Simulation summary

compound & space group & case & expt. & functional & V/N [Å³/atom] \\
\hline
Sr₅CaO₆ & C2/m & - & - & rigid-ion Morse (force field) & 16.4 \\
FeCoPt₆Ni₆ & Cm & - & - & PBEsol & 12.8 \\
CH₃N₃O₂Se & P1̄ & at 6 GPa & - & r²SCAN+D3(BJ) & 9.5 \\
ScFeSb & P6₃mc & - & - & PBEsol & 17.7 \\
Hf₉Co₁₁ & I4/m & - & - & r²SCAN & 14.7 \\
Ni₃Ag₂Cu₂ & C2/m & - & - & PET-OMat-S (machine-learned potential) & 13.0 \\
NaInSe2 & I-42d & - & NaInSe2 (R-3m): volume = 23.79 Å³/atom (diffraction) & PET-MAD-S 1.6+D3(BJ) (machine-learned potential) & 29.5 \\
CuGa2PS2 & I-4m2 & - & - & PBEsol & 18.9 \\
tetragonal Rh₂CoSb & - & - & - & SevenNet-l3i5 (machine-learned potential) & 14.8 \\
TaCo₂Al₅ & I4/mmm & at 1.5 GPa & - & PET-OMat-S (machine-learned potential) & 13.7 \\
AgInSe₂ & P4/mmm & - & AgInSe2 (I-42d): volume = 27.00 Å³/atom (diffraction) & r²SCAN & 22.4 \\
La₂YSbAs & Pmc2₁ & - & - & r²SCAN & 29.7 \\
rock-salt InN & Fm-3m & at 1 GPa & InN (P63mc) at ambient pressure: volume = 15.39 Å³/atom (diffraction) & rSCAN & 12.5 \\
Fe2Mn & C2/m & -1.5% uniaxial strain along [010] & - & PET-OMat-S (machine-learned potential) & 11.2 \\
BaInAlO₄ & I4mm & - & - & SevenNet-l3i5 (machine-learned potential) & 13.7 \\
Y₂C electride & - & +1.5% biaxial strain in the (10-10) plane & unstrained Y2C (R-3m): volume = 22.71 Å³/atom (diffraction) & r²SCAN & 23.7 \\
Ga5Al3P8 & R3m & - & - & PBEsol & 20.2 \\
C6H11NSe5 & P1 & - & - & r²SCAN+D3(BJ) & 12.7 \\
SiSn & Pm-3m & - & - & GFN1-xTB (tight binding) & 17.2 \\
Sm₂BiO₂ & I4/mmm & - & - & MACE-MPA-0 (machine-learned potential) & 22.0 \\
ZrMn₂Pd₉ & P4/mmm & +1.2% uniaxial strain along [100] & - & PBEsol & 14.8 \\
Ti4ZnCd & Pmmn & - & - & HSE06 & 17.3 \\
scheelite-type BaWO₄ & - & -2.4% uniaxial strain along [001] & - & PET-OMAD-S (machine-learned potential) & 16.4 \\
Hf₂Mo & C2/m & - & - & PBEsol & 19.0 \\